At the DFT-LDA level, EuNi2Sb2 (space group I4/mmm) shows a magnetization M of 1.4 Bohr magnetons per atom.
According to DFT (PBEsol), RuCo4Al5 (space group P4/mmm) has an average volume per atom of 12 Å³/atom.
According to TASK, TlInMnSnI6 (space group R3, No. 146) has an effective mass of electrons of 0.39 m_e.
According to rMS-RPBEl, SnCd2HgS4 (space group I-42m, No. 121) has an average volume per atom of 28 Å³/atom.
At the r2SCAN+rVV10 level, Nb2Sn3SSe9 (space group P3m1, No. 156) (+4.5% biaxial strain in the (0001) plane, other dimensions held) shows a computed bandgap energy of 0.0 eV.
At the SG4 level, InAl2GaSb3As (space group Pm, No. 6) (+1% biaxial strain in the (001) plane) shows an average volume per atom of 29 Å³/atom.
According to TM, Fe2B (space group I4/mcm, No. 140) (+2.4% biaxial strain in the (001) plane, other dimensions held) has a DOS within ~0.2 eV of E_F of 0.626 states/eV per atom, a spin polarization ratio near the Fermi energy of -13.99 % and a largest local spin magnetic moment μ_spin of 2.084 μB. In the lab, unstrained Fe2B (tetragonal CuAl2-type, I4/mcm) shows an ordered moment of 1.9 μB (for Fe).
At the rVV10 level, C18H12Br4 (space group P-1, No. 2) shows a computed bandgap energy of 1.2 eV.
According to DFT (PBEsol), Ag4SiCO6 (space group Pm, No. 6) has a formation enthalpy of -1.1 eV atom⁻¹.
According to r2SCAN meta-GGA, C (space group C2/m, No. 12) (+1% uniaxial strain along [100]) has an effective mass of electrons of 0.43 m_e. Experiment gives unstrained C (diamond, Fd-3m) an electron mass of 0.386 m_e (single crystal, conductivity, time-resolved cyclotron resonance).
According to r2SCAN+SOC, Sr2Ni6Sn (space group C2/m, No. 12) (+1% uniaxial strain along [100]) has a DOS within ~0.2 eV of E_F of 0.864 states/eV per atom.
At the PET-MAD-S 1.6 (machine-learned potential) level, Ir2AgCu3Al2 (space group R3m, No. 160) (-2% biaxial strain in the (0001) plane) shows an average volume per atom of 13 Å³/atom.
At the rigid-ion Morse (force field) level, Sn2GeSiO8 (space group I-4, No. 82) shows an average volume per atom of 10 Å³/atom.
At the vdW-DF-cx level, TiMo3S2Se6 (space group P3m1) (remark: doubtful: it includes the strain energy of another functional's geometry) shows a formation enthalpy of -0.9 eV atom⁻¹.
At the rSCAN level, MgRh4Al3 (space group Cmmm, No. 65) shows a DOS within ~0.2 eV of E_F of 0.172 states/eV per atom.
At the r2SCAN meta-GGA level, LaTeO (space group Cmce) (+1.5% biaxial strain in the (001) plane, other dimensions held) shows a DOS within ~0.4 eV of E_F of 0.180 states/eV per atom, an energy relative to the unstrained structure of 5.159 meV atom⁻¹ and a direction-averaged in-plane stress σ_ip (positive for tension) of 2.373 GPa.
According to HSE06 hybrid DFT, CoZrO3 (space group R-3) has a density ρ of 5.658 g cm⁻³, an average nearest-neighbour interatomic distance of 2.039 angstrom, an a-axis length of 5.355 angstrom, a lattice constant c of 14.05 angstrom and an avg. NN distance at the Co site (6 neighbors) of 2.155 angstrom.
At the MACE-MPA-0 (machine-learned potential) level, Ti2Co3Al (space group P4/mmm) (-1.5% biaxial strain in the (001) plane) shows an average volume per atom of 13 Å³/atom.
At the r2SCAN meta-GGA level, K3SeO4F (space group P-43m, No. 215) shows an effective mass of electrons of 0.63 m_e.
According to HSE06@PBE, HfGeSi2O8 (space group P3) (+1.6% biaxial strain in the (0001) plane) has a computed bandgap energy of 6.4 eV.
According to r2SCAN meta-GGA, InAl3N2As2 (space group Cm, No. 8) (at 6 GPa) has a largest In–ligand distance in the first coordination shell of 2.174 angstrom and a ΔV/V_0 of -5.091 %.
At the r2SCAN meta-GGA level, Ni4Cu3Zn (space group I4/mmm, No. 139) (-1.6% biaxial strain in the (100) plane) shows an average volume per atom of 11 Å³/atom.
According to revTPSS, Hf2MoCd (space group P4/mmm, No. 123) has an average volume per atom of 19 Å³/atom.
At the r2SCAN+D3(BJ) level, AuFeIBr3 (space group P1) (remark: doubtful) shows an effective mass of electrons of 3.72 m_e.